DFT results

Formula  Space group  Case  experiment  Functional  Remark  Result
MgV2O5  Cmcm, No. 63  uniaxial [001] strain of -1.2%  -  DFT-HSE06  -  largest on-site spin moment 1.030 μB
RbAuF6  R-3, No. 148  +1% (0001) biaxial strain, out-of-plane dimension fixed  -  DD-RSH-CAM  -  calculated band-gap energy 8.65 eV
GaTaO4  P1, No. 1  -  GaTaO4 (P2/c): band gap = 4.61 eV (powder, diffuse reflectance)  GW (G₀W₀@r2SCAN)  -  calculated band-gap energy 4.89 eV
SrLaVO4  Cmmm, No. 65  -  -  DFT-r2SCAN  -  formation energy from the elements -3.21 eV/atom
TiTa2SnS8  P2/m, No. 10  -  -  HSE06+D3(BJ)  -  DOS within ~0.4 eV of EF 0.319 states/eV per atom
C30H12S4  P-1, No. 2  -  -  SCC-DFTB+LJ (tight binding)  doubtful  reciprocal of the direction-averaged inverse hole effective mass 7.668 m₀
Hg2GeTe4  I-4, No. 82  -1% biaxial strain parallel to (100)  -  MACE-MPA-0 (machine-learned potential)  -  volume 34.6 Å3/atom
hexagonal CdSe  -  uniaxial [1-100] strain of +2.4%  unstrained CdSe (P63mc): hole mass = 0.6 m_e (density-of-states)  DFT-r2SCAN  -  reciprocal of the direction-averaged inverse hole effective mass 0.276 m₀; strain energy 2.210 meV per atom; uniaxial stress (tension positive) 1.047 GPa
La2C2As4ClF  Pm, No. 6  -  -  r2SCANh  -  calculated minimum direct band gap 1.517 eV
Ti5C4N  Immm  +0.75% biaxial strain in the (010) plane  -  DFT-PBEsol  -  DOS within ~0.2 eV of EF 0.207 states/eV per atom; strain energy 2.088 meV per atom; average of the two in-plane principal stresses (tension taken as positive) 4.669 GPa
MgMnW2O8  P2, No. 3  ↑↑ spin arrangement  -  TASK  -  calculated band-gap energy 1.81 eV
Ag2Al2SeS3  C2, No. 5  -  -  AK13  -  electron effective mass m* 0.32 m₀